formula  symmetry  system  method  remark  mean atomic volume [Å³/atom]  experimental value
CuCd₂ZnO₄  #6  -  DFT (PBE)  -  14.3  -
Bi2Al4O9  Pbam  -  DFT (PBEsol)  -  11.9  volume = 11.90 Å³/atom (diffraction)
NiCO3  R-3c  -  DFT (r2SCAN)  not the ground state  8.9  volume = 9.05 Å³/atom (diffraction)
Si₄GeC₃  #8  -0.75% [010] uniaxial strain  DFT (PBE)  -  12.8  -
PF₄Br  #129  -  DFT (PBE)  -  19.4  -
Ca₃BN₂Br₃  #155  +1% equibiaxial strain in (0001)  DFT (r2SCAN)  -  25.1  -
RbVCrO₆  #74  at 6 gigapascals  DFT-LDA  -  12.0  -
wurtzite ZnTe  #186  -  PBE+D3(BJ)  -  28.2  volume = 27.59 Å³/atom (diffraction)
NbTaCSi  R3m  at 10 GPa  PET-OMAD-S (machine-learned potential)  -  13.2  -
Na₂Cu₄S₃  #12  -  SevenNet-0 (machine-learned potential)  -  16.7  volume = 16.50 Å³/atom (diffraction)
fluorite-type GeO₂  -  -  DFT (PBEsol)  -  9.1  GeO2 (P42/mnm): volume = 9.22 Å³/atom (diffraction)
ZrTi₄N₅  #87  +1.2% [100] uniaxial strain  GFN1-xTB (tight binding)  -  9.4  -
Mn₂P  #189  ferromagnetic  RPBE  -  11.8  Mn2P (P-62m): volume = 12.26 Å³/atom (diffraction)
fluorite-type SnO₂  -  -  DFT-LDA  -  10.7  SnO2 (P42/mnm): volume = 11.91 Å³/atom (diffraction)
NiWO₄  #13  ferromagnetic  DFT (PBE)  -  10.9  NiWO4 (P2/c): volume = 10.65 Å³/atom (diffraction)
YAlS₃  #194  at 2.5 gigapascals  DFT-LDA  -  20.4  -
CaNiB₃O₇  #67  -  PBE+U  -  8.9  -
GeSi₂O₆  #21  +1.5% [010] uniaxial strain  rigid-ion Morse (force field)  -  15.0  -
RuIr  P-6m2  +1% biaxial strain in the (10-10) plane  DFT (PBEsol)  -  13.9  -
Re3MoO12  P4/mmm  -  DFT (PBE)  -  13.5  -
Cd₃Hg₃S₅Se  #156  -  MACE-MPA-0 (machine-learned potential)  -  27.3  -
TiWC  #156  -1% equibiaxial strain in (101̄0)  DFT (PBEsol)  -  12.2  -
SiGe2N4  P21/m  -  PET-OMAD-S (machine-learned potential)  -  11.7  -
GeIn2S2Te2  Imm2  -  DFT (PBEsol)  -  25.1  -
Ti₂NbVO₈  #47  -1% equibiaxial strain in (001)  DFT (PBE)  -  10.7  -
PdPtCo2O4  C2/m  -1.5% biaxial strain in the (100) plane  DFT (PBEsol)  -  9.9  -
wurtzite AlN  P63mc  -  MEAM (force field)  -  10.4  volume = 10.43 Å³/atom (diffraction)
VHfCN  #160  -1% [11̄00] uniaxial strain  DFT (PBEsol)  -  10.1  -
HfNiSi₂  #51  -  PET-OMat-S (machine-learned potential)  -  15.0  -
zinc-blende GaSb  -  +0.75% equibiaxial strain in (110)  PET-OMat-S+D3(BJ) (machine-learned potential)  -  29.1  -
CuCo₇  #123  -  DFT (PBE)  -  11.1  -
Ni₂Ge  #194  -  DFT (PBE)  -  11.9  -